Calculated properties

Experimentally, CH5PO3N2 (P-1) has a volume of 9.35 Å³/atom (296 K, diffraction). We ran r²SCAN+rVV10 on CH₅PO₃N₂ (No. 2) and found that its volume is 8.6 Å³ per atom.